Computed values

## Na8Ti5O14 (P-1)
r²SCAN+U results
volume: 11.7 Å³ per atom

## cubic YMnNi4 (F-43m)
r2SCAN meta-GGA results
volume: 13.6 Å³ per atom

## inverse spinel nickel ferrite (Imma)
r²SCAN+U results
volume: 10.4 Å³ per atom

## VMnCoGa (P-43m)
r2SCAN meta-GGA results
volume: 12.3 Å³ per atom

## rhombohedral Y2CTe (R-3m)
r2SCAN meta-GGA results
volume: 22.4 Å³ per atom

## tetragonal CaGa2SnN4 (I-42m)
r2SCAN meta-GGA results
volume: 13.7 Å³ per atom

## HfGeTe4 (Cmc21)
rev-vdW-DF2 results
volume: 29.4 Å³ per atom
observed: volume 29.03 Å³/atom (290 K, diffraction)

## monoclinic NaV4O8 (Cm)
r²SCAN+U results
volume: 11.1 Å³ per atom